First-principles data

When NiSe2 (Pa-3) is measured, the volume is 17.65 Å³/atom (diffraction). With r2SCAN+rVV10, we obtain for marcasite-type nickel diselenide (Pnnm) a volume per atom of 17.6 Å³/atom.
Calculations on Hg2Se3TeZn2 (Cm) with HISS yield a volume per atom of 27.1 Å³/atom.
With GGA-PBEsol, we obtain for CaBSi (P-6m2) a volume per atom of 15.5 Å³/atom.
Calculations on Al3CuHf3NiPd (P-6) with GGA-PBEsol yield a volume per atom of 16.1 Å³/atom.
Calculations on CsSnSe3 (cesium tin selenide) (P-1) with PET-OMAD-S (machine-learned potential) yield a volume per atom of 34.9 Å³/atom.
With HSE, we obtain for Fe2Co3Ga (C2/m) a volume per atom of 12.2 Å³/atom.
Calculations on BiP4S4Sb3 (P1) with rVV10 yield a volume per atom of 27.2 Å³/atom.
Calculations on In3GaAl2Te6 (indium gallium aluminum telluride) (Cm) with HSE06+D3 yield a volume per atom of 33.8 Å³/atom.
With r²SCAN, we obtain for NiCu3Al4 intermetallic (Cmmm) a volume per atom of 12.5 Å³/atom.
Calculations on Cs2CdTiO4 (I-4) with r²SCAN yield a volume per atom of 20.5 Å³/atom.
With r²SCAN, we obtain for Cu2GeLa2Sn (P-6m2) a volume per atom of 23.6 Å³/atom.
Calculations on Cd3MgSSe3 (Cm) with GGA-PBEsol yield a volume per atom of 26.7 Å³/atom.
With SevenNet-l3i5+D3(BJ) (machine-learned potential), we obtain for Ge3O8Si (Cc) a volume per atom of 12.9 Å³/atom.
Calculations on Cs3Rb2AuBi2 intermetallic (R-3m) with PET-OMat-S (machine-learned potential) yield a volume per atom of 47.4 Å³/atom.
With r²SCAN, we obtain for MnFe4PtNi4 intermetallic (P4mm) (remark: doubtful) a volume per atom of 12.0 Å³/atom.
Calculations on ZrTi2Co6P6 (zirconium titanium cobalt phosphide) (Fmmm) with GGA-PBEsol (remark: doubtful: it relaxed to a cell whose proportions differ from the given one's by over 8%) yield a volume per atom of 12.0 Å³/atom.
Calculations on Hg3Se2Te3Zn2 (Cm) with MACE-MPA-0 (machine-learned potential) yield a volume per atom of 31.5 Å³/atom.
Calculations on ZrNbPd12Sb2 (I4/mmm) with PET-MAD-S 1.6 (machine-learned potential) yield a volume per atom of 16.1 Å³/atom.
When CoB (Pnma) is measured, the volume is 7.86 Å³/atom (diffraction). Calculations on CoB (cobalt monoboride) (Pnma) with PET-OMat-S (machine-learned potential) yield a volume per atom of 7.8 Å³/atom.
Calculations on Nb4Mn6SiGe (P-3m1) with HSE (remark: doubtful) yield a volume per atom of 16.0 Å³/atom.
With HSE, we obtain for Sb4Se8Si (F-43m) a volume per atom of 29.2 Å³/atom.
Calculations on RhNiCu4 intermetallic (P4/mmm) with HSE yield a volume per atom of 12.0 Å³/atom.
With rev-vdW-DF2, we obtain for AsS4Y (P-1) a volume per atom of 24.3 Å³/atom.
With GGA-PBEsol, we obtain for CaN6 (calcium nitride) (Fddd) a volume per atom of 13.0 Å³/atom.
With r2SCAN+rVV10, we obtain for CuNiO2 (copper nickel oxide) (I4122) a volume per atom of 10.1 Å³/atom.
With GGA-PBEsol, we obtain for Sr2IrRhO8 (strontium iridium rhodium oxide) (C2) a volume per atom of 14.6 Å³/atom.
Calculations on Bi2O8SbV (I-4) with HSE yield a volume per atom of 13.2 Å³/atom.
Calculations on Ti3Rh4Ni intermetallic (P4/mmm) with PET-OMat-S (machine-learned potential) (remark: doubtful: it relaxed to a cell whose proportions differ from the given one's by over 8%) yield a volume per atom of 14.3 Å³/atom.
Calculations on Mg8SiSn3 (Pm-3m) with r²SCAN yield a volume per atom of 24.6 Å³/atom.
With r²SCAN, we obtain for GdP (gadolinium phosphide) (Fm-3m) a volume per atom of 23.6 Å³/atom.
With r²SCAN, we obtain for ScMo2Al3In intermetallic (Fmm2) a volume per atom of 17.3 Å³/atom.
Measurements on Ge (Fd-3m) find a volume of 22.64 Å³/atom (298 K, diffraction). Calculations on Ge (germanium) with LAK yield a volume per atom of 24.3 Å³/atom.